Computed values

Experiment gives MgTe (P63mc) at ambient pressure a volume of 32.42 Å³/atom (diffraction). wurtzite MgTe in P6₃mc (at 1 GPa) was studied in PBE+D3(BJ), where its average volume per atom equals 32.1 Å³ per atom.
Within PBE, Mg3HgO4 in Cmmm (-2.25% biaxial strain in the (100) plane) is found to have a frequency of the lowest Γ-point optical mode (negative values denote imaginary frequencies) of 83.35 1/cm.